Calculated properties

Calculations on BaMn2Sb2 (space group I4/mmm, no. 139) with optB86b-vdW yield a spin moment of Mn of 3.63 μB. In experiments on it, the ordered moment is 3.83 μB (tetragonal ThCr2Si2-type, single crystal, for Mn, 6 K, single-crystal neutron diffraction). Calculations on ZnAl2O4 spinel (space group Fd-3m) with r2SCAN+D3 (remark: without LO-TO splitting) yield a top optical phonon of 789 cm-1. In the lab, ZnAl2O4 (Fd-3m) shows a highest zone-centre phonon of 758 cm⁻¹ (single crystal, Raman). Calculations on β-K3AlF6 (space group I4/m) with BEEF-vdW yield an energy of formation of -3.31 eV/atom. In the lab, K3AlF6 (I41/a) shows a formation enthalpy of -3326.3 kJ/mol (298 K). With HSE06+D3, we obtain for neodymium ferrite (space group Pnma, no. 62) (remark: 4f moments left out) a spin moment of Fe of 3.96 μB. In experiments on it, the ordered moment is 4.57 μB (orthorhombic perovskite, powder, for Fe, neutron diffraction).